{"formula": "BeZnS2", "sg": "R3m, #160", "xc": "GGA-PBEsol", "remark": "without LO-TO splitting", "highest phonon wavenumber at q = 0 (without LO–TO splitting) [cm-1]": 574}
{"formula": "stishovite (silicon dioxide)", "sg": "P42/mnm, #136", "case": "at 2.5 GPa", "experiment": "SiO2 (P42/mnm) at ambient pressure: volume 7.75 Å³/atom (diffraction)", "xc": "SevenNet-l3i5 (machine-learned potential)", "atomic volume [Å³/atom]": 8.0}
{"formula": "beta-Pb3P2O8", "case": "+1% biaxial strain in the (11-20) plane", "xc": "rev-vdW-DF2", "remark": "doubtful", "orientationally averaged effective hole mass (harmonic average) [mₑ]": 1.742}
{"formula": "MgCdCo4O8", "sg": "F-43m, #216", "case": "+1.5% biaxial strain in the (110) plane", "xc": "GGA-PBE", "density [g/cm³]": 5.696, "mean NN distance [Å]": 1.957, "minimum first-shell distance around Mg [Å]": 2.019, "maximum first-shell Mg–neighbour separation r_max [Å]": 2.043, "relative change in the (110) interplanar spacing [%]": -1.409}
{"formula": "NbZrSi2O8", "sg": "I-4, #82", "xc": "MACE-MPA-0 (machine-learned potential)", "single-crystal elastic constant C44 [GPa]": 87.52}
{"formula": "In2SeS", "case": "two-dimensional structure", "xc": "WC", "enthalpy of formation [eV/atom]": -0.45}
{"formula": "W2Al2BC", "sg": "Amm2", "xc": "LAK", "remark": "doubtful: it includes the strain energy of another functional's geometry", "enthalpy of formation [eV/atom]": 0.27}
{"formula": "VCr2Sn", "sg": "Fm-3m, #225", "xc": "SevenNet-0 (machine-learned potential)", "lowest optical phonon frequency at Γ (imaginary shown as negative) [cm-1]": 45.57}
{"formula": "Sn2SSe", "sg": "P4/mmm, #123", "xc": "GGA-PBE", "B0 [GPa]": 51}
{"formula": "Al2NAs", "sg": "Pmn21, #31", "xc": "r²SCAN+D3(BJ)", "electronic density of states near the Fermi level (within about 0.2 eV) [states/eV per atom]": 0.068}
{"formula": "Sc4CuAgAl2", "sg": "P4/mmm, #123", "xc": "DFT-LDA", "atomic volume [Å³/atom]": 18.1}
{"formula": "Al5PAs4", "sg": "R3m", "case": "+3% biaxial strain in the (0001) plane, other dimensions held", "xc": "GGA-PBE", "energy relative to the unstrained structure [meV per atom]": 20.89, "mean in-plane stress (negative in compression) [GPa]": 4.588}
{"formula": "ScInAl2N4", "sg": "P3m1, #156", "case": "-3% biaxial strain in the (10-10) plane", "xc": "r²SCAN", "energy relative to the unstrained structure [meV per atom]": 21.58, "mean in-plane stress (negative in compression) [GPa]": -9.165}
{"formula": "matlockite (PbFCl)", "sg": "P4/nmm, #129", "xc": "r²SCAN", "static dielectric constant κ": 45.0}
{"formula": "Al3N2As", "sg": "P3m1, #156", "xc": "GGA-PBEsol", "electronic density of states near the Fermi level (within about 0.2 eV) [states/eV per atom]": 0.193}
{"formula": "hafnium germanate", "sg": "Cmmm, #65", "experiment": "HfGeO4 (I41/a): volume 10.34 Å³/atom (diffraction)", "xc": "GGA-PBEsol", "atomic volume [Å³/atom]": 11.0}
{"formula": "zinc-blende gallium antimonide", "sg": "F-43m, #216", "case": "on the lattice of GaBi", "experiment": "unstrained GaSb (F-43m): C11 88.34 GPa (single crystal, 300 K), C12 40.3 GPa (at 298 K, from ultrasonic wave velocities), C44 43.2 GPa (300 K); unstrained GaSb (zincblende, F-43m): shear modulus 35.4 GPa (isotropic polycrystal average), Young's modulus 88 GPa (isotropic polycrystal average), Poisson's ratio 0.31", "xc": "GGA-PBE", "GH [GPa]": 24.64, "Hill Young's modulus EH [GPa]": 55.97, "single-crystal elastic constant C11 [GPa]": 51.10, "single-crystal elastic constant C12 [GPa]": 12.86, "single-crystal elastic constant C44 [GPa]": 29.20, "νH": 0.136}
{"formula": "Sc3In2N5", "sg": "R-3m, #166", "case": "at 4 GPa", "xc": "GGA-PBEsol", "ΔV/V [%]": -1.904}
{"formula": "CuPt-ordered InGaP2", "experiment": "band gap 1.8 eV (CuPt-ordered, 298 K, spontaneously ordered sample, approximate value)", "xc": "HSEsol", "computed direct gap Eg,dir [eV]": 1.497}
{"formula": "Hf5NbN6", "sg": "P-3m1, #164", "xc": "DFT-LDA", "enthalpy of formation [eV/atom]": -2.13}
{"formula": "PbHgSe2", "sg": "P-6m2, #187", "xc": "DFT-LDA", "remark": "doubtful: it includes the strain energy of another functional's geometry", "enthalpy of formation [eV/atom]": -0.09}
{"formula": "CoAgSn2", "sg": "Pmn21, #31", "xc": "GGA-PBE", "enthalpy of formation [eV/atom]": 0.11}
{"formula": "PZO", "sg": "P4mm, #99", "case": "-2% biaxial strain in the (001) plane", "xc": "HSE06@PBE", "computed bandgap [eV]": 3.14}
{"formula": "scandium niobate", "sg": "P-4m2, #115", "experiment": "ScNbO4 (P2/c): optical gap 4.8 eV (from a fit with excitons, not a Tauc plot, at room temperature, by diffuse reflectance, on a powder)", "xc": "B3LYP", "computed bandgap [eV]": 3.65}
{"formula": "PdNiGeSi", "sg": "Pmn21, #31", "case": "+3% biaxial strain in the (001) plane", "xc": "TPSS", "atomic volume [Å³/atom]": 14.5}
{"formula": "NaScO2", "sg": "I41/amd, #141", "xc": "MACE-MPA-0+D3(BJ) (machine-learned potential)", "enthalpy of formation [eV/atom]": -3.03}
{"formula": "In2AlGaN4", "sg": "Cm, #8", "case": "-0.5% biaxial strain in the (100) plane", "xc": "GGA-PBEsol", "unit-cell edge length a [Å]": 12.26, "unit-cell edge length b [Å]": 3.309, "length of lattice vector c [Å]": 5.778, "density [g/cm³]": 6.116, "mean NN distance [Å]": 1.970, "minimum first-shell distance around Ga [Å]": 1.954}
{"formula": "Li2Ga", "sg": "Cmcm, #63", "case": "+1.5% biaxial strain in the (010) plane", "experiment": "Li2Ga (Cmcm): a = 4.562, b = 9.542, c = 4.364 Å (X-ray diffraction, on the paper's own axes)", "xc": "r²SCAN", "unit-cell edge length a [Å]": 4.573, "length of lattice vector c [Å]": 4.374, "density [g/cm³]": 2.999, "maximum first-shell Li–neighbour separation r_max [Å]": 3.252}
{"formula": "B1 lutetium monosulfide", "xc": "GGA-PBE", "single-crystal elastic constant C44 [GPa]": 18.47, "νH": 0.317, "polycrystalline P-wave velocity [km s⁻¹]": 4.264, "polycrystalline transverse sound velocity [km s⁻¹]": 2.208, "Debye temperature from elastic constants [K]": 273.0}
{"formula": "ZrTa3Nb4N8", "sg": "P3m1, #156", "case": "+1.5% biaxial strain in the (0001) plane", "xc": "WC", "electronic density of states near the Fermi level (within about 0.4 eV) [states/eV per atom]": 0.257}
{"formula": "TaNb4C5", "sg": "R-3m, #166", "case": "+3% biaxial strain in the (0001) plane", "xc": "PET-OMAD-S (machine-learned potential)", "energy relative to the unstrained structure [meV per atom]": 24.22, "mean in-plane stress (negative in compression) [GPa]": 11.79}
{"formula": "HfTi3O8", "sg": "Pmmm, #47", "xc": "MACE-MPA-0 (machine-learned potential)", "atomic volume [Å³/atom]": 11.2}